First-principles data

Formula & Symmetry & System & Method & Remark & Formation energy [eV/atom] & measured \\
\hline
Ti$_{2}$VHfO$_{8}$ & Pmm2, No. 25 & - & PBEsol & - & -2.89 & - \\
Hg$_{3}$SeTe$_{2}$ & C222$_{1}$, No. 20 & - & PET-OMat-S (machine-learned potential) & - & -0.17 & - \\
Ti$_{2}$NbHfSi$_{4}$ & Pmmm, No. 47 & - & PBEsol & - & -0.53 & - \\
ordered Ba$_{0.5}$Sr$_{0.5}$Sn$_{3}$ & Fm$\bar{3}$m, No. 225 & - & r²SCAN & - & -0.36 & - \\
NbLaO$_{4}$ & P2/c, No. 13 & - & WC & - & -3.25 & - \\
K$_{2}$TeBrF$_{6}$ & Fm$\bar{3}$m, No. 225 & - & SevenNet-0 (machine-learned potential) & - & -2.03 & - \\
VZrN$_{2}$ & P$\bar{3}$m1, No. 164 & - & PBEsol & - & -1.23 & - \\
La2Ni4GeP3 & P4mm & - & PBE & - & -0.93 & - \\
TaBiSn$_{2}$O$_{6}$ & R$\bar{3}$, No. 148 & - & vdW-DF-cx & - & -1.97 & - \\
Mg$_{2}$Hg$_{2}$S$_{3}$Se & P3m1, No. 156 & - & PBE & - & -0.72 & - \\
Sc$_{2}$Cu$_{2}$S$_{3}$Se & C2, No. 5 & - & PET-OMat-S (machine-learned potential) & - & -1.11 & - \\
Ti2NbVO8 & Pmmm & - & r²SCAN & doubtful: it includes the strain energy of another functional's geometry & -3.06 & - \\
Hg$_{4}$Sn$_{2}$Se$_{3}$Te$_{3}$ & Cm, No. 8 & - & PBEsol & - & -0.20 & - \\
PdFe5 & P-6m2 & - & revPBE & doubtful: it includes the strain energy of another functional's geometry & 0.28 & - \\
Al$_{7}$Mn$_{5}$La & C2, No. 5 & - & PBE & - & -0.26 & - \\
HfSnSi$_{2}$O$_{8}$ & Pmmm, No. 47 & - & PBE & - & -2.35 & - \\
α-Mg3Bi2 & P-3m1 & - & SevenNet-0 (machine-learned potential) & - & -0.18 & formation enthalpy -36.5 kcal/mol \\
ReMoS$_{3}$Se & P3m1, No. 156 & - & r2SCAN+rVV10 & doubtful: it includes the strain energy of another functional's geometry & -0.64 & - \\
Ga$_{2}$Cu$_{4}$Zr$_{3}$ & P$\bar{6}$2m, No. 189 & - & PBE & doubtful: it includes the strain energy of another functional's geometry & -0.36 & - \\
Ta$_{2}$Hf$_{3}$S$_{2}$Se$_{8}$ & Cm, No. 8 & - & PBE+D3(BJ) & - & -1.17 & - \\
CsCNO & Pnma, No. 62 & - & PBE+D3(BJ) & doubtful: it includes the strain energy of another functional's geometry & -1.00 & - \\
rutile GeO$_{2}$ & P4$_{2}$/mnm, No. 136 & starting from orthorhombic Pnnm & r2SCAN+D3(BJ) & doubtful: it includes the strain energy of another functional's geometry & -1.87 & formation enthalpy -580 kJ/mol (α, tetragonal) \\
Sn$_{3}$ZnO$_{4}$ & P4mm, No. 99 & - & rVV10 & - & -1.35 & - \\
Pt$_{4}$Ni$_{4}$Ge$_{3}$Sn$_{5}$ & Pm, No. 6 & - & PBEsol & - & -0.43 & - \\
YGaAlN3 & P3m1 & - & PBEsol & - & -0.99 & - \\
AlGa$_{3}$TlSb$_{5}$ & R3m, No. 160 & - & r²SCAN & - & -0.15 & - \\
SnHfSSe$_{3}$ & P3m1, No. 156 & - & PET-OMAD-S+D3(BJ) (machine-learned potential) & - & -0.92 & - \\
SnIn$_{2}$Au$_{9}$ & P$\bar{3}$m1, No. 164 & - & RPBE & doubtful: it includes the strain energy of another functional's geometry & -0.04 & - \\
Pt$_{2}$Sr$_{3}$O$_{7}$ & C2/m, No. 12 & - & r²SCAN & doubtful: it includes the strain energy of another functional's geometry & -1.88 & - \\
YBaAs & I4/mmm, No. 139 & - & PBEsol & doubtful: it includes the strain energy of another functional's geometry & -0.75 & - \\
Ga$_{2}$Ce & P6/mmm, No. 191 & - & PBEsol & - & -0.58 & formation enthalpy -213.3 kJ/mol (high-temperature direct synthesis calorimetry) \\
CuAlTe2 & Amm2 & - & LDA & - & -0.09 & - \\